First-principles data

| formula | case | method | result | experiment |
|---|---|---|---|---|
| orthorhombic germanium monoselenide | nanosheet, 4-layer slab | HSE06@PBE | calculated energy band gap 1.3 eV | GeSe (Pnma): band gap = 1.26 eV (nanostructure, 4 layers, diffuse reflectance) |
| hexagonal lanthanum(III) oxide (11-20) | 5.9 Å thin film | PBE | valence band maximum below the vacuum level 3.7 eV | - |